Simulation summary

## MgS (magnesium sulfide) in P6$_{3}$mc, No. 186
PBE0@PBE results
theoretical widest DOS gap near the Fermi level E$_{F}$: 5.200 eV
theoretical gap between the highest occupied and lowest unoccupied levels: 5.200 eV

## scheelite-type PbWO4 in I41/a
HSE06@PBE results
theoretical electronic band gap: 4.37 eV
experimental value: optical gap = 3.8 eV (Urbach fit of room-temperature absorption edge)

## WMoO6 in Pm, sheet, 1 layer
PBE0@PBE results
theoretical lowest direct band-gap energy E$_{dir}$: 4.384 eV

## LiPd$_{2}$Sb in Fm$\bar{3}$m, No. 225, neutral antisite Li on the Pd sublattice (LiPd), 32-atom cell, from the pure elements
MACE-MPA-0 (machine-learned potential) results
formation energy: -0.02 eV

## (11$\bar{2}$0) CuPt-ordered In$_{0.5}$Ga$_{0.5}$As surface, 4.2 Å film
DFT-LDA results
surface energy: 0.56 J/m²

## SnGe2Si3N8 in Pm
MACE-MPA-0 (machine-learned potential) results
G$_{H}$: 71.67 GPa
E$_{VRH}$: 185.0 GPa

## In$_{3}$Al$_{2}$GaN$_{6}$ in Cm, No. 8, S at the N position (SN) (site 4 of 4), 1 in 24
PET-OMat-S+D3(BJ) (machine-learned potential) results
substitution energy: 0.78 eV

## BaSrF$_{2}$I$_{2}$ in Imma, No. 74
DFT (PBE) results
electron band mass: 0.35 m_e

## In3P2As in I-4m2, (100) surface, 6.4 Å film
MACE-MPA-0 (machine-learned potential) results
surface energy: 0.54 J/m²

## tetragonal AgI in P4/nmm, sheet, 1 layer
HSE06 hybrid DFT results
ionization energy: 6.36 eV

## Ag (silver)
SCC-DFTB (tight binding) results
mean atomic volume: 19.3 Å³/atom
experimental value: volume = 16.87 Å³/atom (diffraction)

## (110) rock-salt lithium chloride surface, 14.3 Å film
TPSS results
remark: doubtful: it includes the strain energy of another functional's geometry
surface energy: 0.30 J/m²